Calculated properties

Al2B2As3Sb(010) (space group #8), 9.3 Å film / PBEsol+D3(BJ) / electron affinity (EA): 4.37 eV
InBP2(11-20) (space group #160), 5.4 Å film / GGA-PBEsol / electron affinity (EA): 4.10 eV
ordered Ga0.5Al0.5N(11-20) (space group #156), 9.4 Å film / PBE+D3(BJ) / electron affinity (EA): 3.41 eV
Bi2Sb2STe5 (space group #6), 2D slab, 2 layers / PBE+D3 (remark: doubtful) / electron affinity (EA): 4.76 eV
zinc-blende ZnSe(110) (space group #216), 6.0 Å film / BLYP+D3(BJ) / electron affinity (EA): 3.43 eV; vs measured: electron affinity 4.12 eV ((110) face, photoemission ionisation energy minus band gap)
CsCl, (110)-oriented film, about 14 Å thick, with Br for the outermost Cl / GGA-PBEsol / electron affinity (EA): 1.16 eV
Ag2Cu3Cl4Br(11-20) (space group #160), 7.9 Å film / DFT-LDA / electron affinity (EA): 4.56 eV
InS (space group #160), 2D slab, 4 layers / r²SCAN+D4 (remark: doubtful) / electron affinity (EA): 4.75 eV
PbSnO2 (space group #119), 2D slab, 2 layers / r²SCAN+rVV10 / electron affinity (EA): 2.96 eV
monoclinic ZrO2(001), 10.6 Å film / HSEsol (remark: doubtful: the cells may differ in a second way, such as a distortion that only some of them made, so their differences needn't come from the stated change) / electron affinity (EA): 2.81 eV; vs measured: ZrO2 (phase not stated): electron affinity 2.5 eV
ordered Ga0.4Al0.6Sb(100) (space group #44), 6.5 Å film / HSE / electron affinity (EA): 4.61 eV
LiNbO3-type MgSiO3(11-20), 4.9 Å film / DFT-LDA / electron affinity (EA): 3.52 eV
ZrSiC2(10-10) (space group #186), 14.2 Å film / r²SCAN / electron affinity (EA): 2.84 eV
KCl, (001)-oriented film, about 12 Å thick / GGA-PBEsol / electron affinity (EA): 1.21 eV
Hg2PBr(11-20) (space group #160), 4.3 Å film / GGA-PBE / electron affinity (EA): 3.80 eV
BiSbTe3 (space group #12), 2D slab, 1 layer / PBE+D3 / electron affinity (EA): 4.36 eV
NaSbSeTe (space group #31), 2D slab, 1 layer / HSE (remark: doubtful: the k-mesh, or the interpolation on it, may be too coarse) / electron affinity (EA): 4.31 eV
ordered GaSe0.5S0.5, 2D slab / DFT-LDA (remark: doubtful) / electron affinity (EA): 4.14 eV
rutile GeO2 (space group P42/mnm), (100) surface, 6.7 Å film / HSE / electron affinity (EA): 5.96 eV
K4PtPd (space group R-3m), (11-20) surface, 8.0 Å film / HSE06@PBE / electron affinity (EA): 2.25 eV
diamond-cubic Ge(111) (space group #227), 16.6 Å film, hydrogen-capped / HSE / electron affinity (EA): 3.90 eV
beta-Si3N4 (space group P63/m), (0001) surface, 5.8 Å film / BLYP / electron affinity (EA): 3.51 eV; vs measured: Si3N4 (amorphous): electron affinity 2.1 eV
Ge2N2O (space group Cmc21), (010) surface, 11.7 Å film / DFT-LDA / electron affinity (EA): 5.26 eV
BiTaO4(110) (space group #141), 7.9 Å film / GGA-PBEsol / electron affinity (EA): 4.38 eV
ferroelectric orthorhombic HfO2(100), 10.5 Å film / revPBE / electron affinity (EA): 2.64 eV; vs measured: HfO2 (phase not stated): electron affinity 2.7 eV
galena (PbS) (space group #225), (001) face, 11.8 Å film / vdW-DF-C09 / electron affinity (EA): 3.16 eV; vs measured: PbS (Fm-3m): electron affinity 4.6 eV (300 K)
ordered Ga0.6Al0.4P(11-20) (space group #160), 3.9 Å film / GGA-PBEsol / electron affinity (EA): 3.81 eV
zinc-blende Si0.5Ge0.5(110), 6.0 Å film, hydrogen-capped / WC / electron affinity (EA): 3.26 eV
rock-salt MgS (space group Fm-3m), (001) surface, 15.7 Å film / GGA-PBE / electron affinity (EA): 2.73 eV
orthorhombic GeS (space group #62), 2D slab, 3 layers / DFT-LDA / electron affinity (EA): 3.97 eV; vs measured: GeS (Pnma): electron affinity 4.11 eV (photoemission ionisation energy minus band gap)
rock-salt NaBr (space group Fm-3m), (001) surface, 5.9 Å film / PBE+D3 / electron affinity (EA): 2.12 eV; vs measured: NaBr (Fm-3m): electron affinity 0.4 eV (experimental parameter quoted from the review by Poole et al.)
BaPbSn2O6(100) (space group #121), 11.7 Å film / GGA-PBE / electron affinity (EA): 4.90 eV